Within GGA-PBE, inverse spinel magnesium orthostannate (Imma) is found to have a ΔEf of -2.29 eV per atom.
Within PET-OMAD-S (machine-learned potential), PdSe₂ (palladium diselenide) (Pa-3) ((110) in-plane biaxial strain of +0.75%) is found to have an atomic volume of 19.5 Å³/atom. Measurements on unstrained PdSe2 (Pbca) find a volume of 21.20 Å³/atom (diffraction).